Simulation summary

Formula	Space group	System	observed	Functional	Volume [Å3/atom]
beta-tridymite silica	-	-	volume = 15.23 Å³/atom (diffraction)	WC	17
cadmium manganese telluride (CdMn3Te4)	P-3m1, No. 164	at p = 6 GPa	-	GGA-PBE	22
magnesium cadmium zinc oxide (Mg2CdZn5O8)	Cm, No. 8	ε_biax = -0.5% in the (001) plane	-	LDA	12
intermetallic Co2PtNi	Pmmm, No. 47	-	-	PET-OMat-S (machine-learned potential)	12
zirconium titanate	Pmmm, No. 47	+1% uniaxial deformation along [001]	-	r²SCAN	12
Si5GeN8	Pm, No. 6	ε_biax = +1% in the (001) plane	-	GFN1-xTB (tight binding)	12
Pb2SnTiO6	P4mm	-	-	GGA-PBE	15
PbCaFeTaO6	F-43m	-	-	GGA-PBE	13
cesium indium bismuth fluoride (Cs2InBiF6)	Fm-3m, No. 225	-	-	AM05	23
B1 vanadium carbide	-	-	volume = 9.14 Å³/atom (diffraction)	GGA-PBEsol	9
MoSTe	R3m, No. 160	-	-	r2SCAN+rVV10	21
intermetallic Mn3Fe9Co4	Pmmm, No. 47	+1.5% uniaxial deformation along [001]	-	GGA-PBE	11
zinc cadmium telluride (ZnCdTe2)	R3m, No. 160	-	-	GGA-PBE	33
zirconium germanate	P2/c, No. 13	-	ZrGeO4 (I41/a): volume = 10.41 Å³/atom (diffraction)	rigid-ion Morse (force field)	12
Ge2BiSb3Te8	Pm	-	-	rev-vdW-DF2	31
Mo2W2S3Se5	Cm, No. 8	-	-	r2SCAN+D3(BJ)	20
tantalum vanadium oxide (TaVO4)	Cmmm, No. 65	ε_biax = -0.8% in the (001) plane	-	GGA-PBE	11
niobium	Im-3m, No. 229	-	volume = 18.07 Å³/atom (diffraction)	PET-MAD-S 1.6 (machine-learned potential)	18
Mn4Li4PAs3	Amm2, No. 38	-	-	MACE-MPA-0 (machine-learned potential)	15
Pd5Al3	Pbam	+3% biaxial strain in the (010) plane	-	GGA-PBEsol	15
Hg2MgCdSTe3	Aem2, No. 39	-	-	PET-OMat-S (machine-learned potential)	33
NiMgSiO4 olivine	-	-	-	PBE+U	11
SnSi4C5	P3m1, No. 156	ε_biax = +0.75% in the (0001) plane	-	GGA-PBEsol	12
niobium tungsten molybdenum carbide (NbW2Mo3C6)	P3m1, No. 156	+4.5% uniaxial deformation along [11-20]	-	MACE-MPA-0 (machine-learned potential)	11